With HSE06, we obtain for rock salt zinc monoxide (Fm-3m) a theoretical smallest valence-to-conduction band separation at the same k-point of 3.96 eV. As measured, ZnO (hexagonal, P63mc) has a band gap of 3.3 eV.
With r2SCAN, we obtain for Zr₄BC₃ (Pm-3m) a magnetic moment per atom of 0.0 μB/atom.
With HSE06 (on a learned potential's structures, which DFT didn't relax again where its forces were small, with any size correction from that potential's own relaxations, and in HSE06's lattice), we obtain for ZrSi₂O₆ (C2/c) a lowest barrier to long-range interstitial Cu migration with the HSE06 hybrid functional of 0.4 eV.
Calculations on Au on In's site in beta-InSe (P63/mmc) with the study of a defect (r2SCAN+rVV10, along one configuration coordinate) yield a full width at half height of the defect luminescence band at 300 K of 0.30 eV and a defect Huang-Rhys factor S of 21.6.
With r2SCAN, we obtain for strontium indium oxide (SrIn₂O₄) (Fd-3m) a V/N of 15 Å³ per atom. When SrIn2O4 (Pnma) is measured, the volume is 13.10 Å³/atom (diffraction).
Calculations on In₆IrO₁₂ (R-3) with r2SCAN+rVV10 yield a magnetic moment per atom of 0.0 μB/atom.
Calculations on FeCo₆Ge₃ (P2₁/m) with r2SCAN yield a max. atomic moment of 3.14 μB, a μ_0M_s of 1.16 T, an abs(P(E_F)) of 12 % and an energy gain of the FM state over the most stable alternative spin configuration of 41 meV per magnetic atom.
Calculations on copper magnesium tin sulfide (Cu₂MgSnS₄) (I-42m) with r2SCAN yield a V/N of 21 Å³ per atom.
Calculations on TiV₂O₄ (P-1) with r2SCAN+U yield a heat of formation of -2.6 eV per atom.
With r2SCAN, we obtain for HfTiAl (P6₃/mmc) a mass per unit volume of 7.76 g/cm³, a decomposition energy ΔE_d (compound minus competing phases) of 19 meV atom⁻¹, a cohesive energy of 5.24 eV per atom and a total density of states (TDOS) at E_F of 0.86 per eV per atom.
With r2SCAN, we obtain for a Cr3Si-type triniobium aluminide(210) slab a work function of 4.1 eV.
With r2SCAN, we obtain for ScW7Mo24 (Fm-3m) a mass per unit volume of 11.94 g/cm³, a decomposition energy ΔE_d (compound minus competing phases) of 0 meV atom⁻¹, a cohesive energy of 6.10 eV per atom and a total density of states (TDOS) at E_F of 0.39 per eV per atom.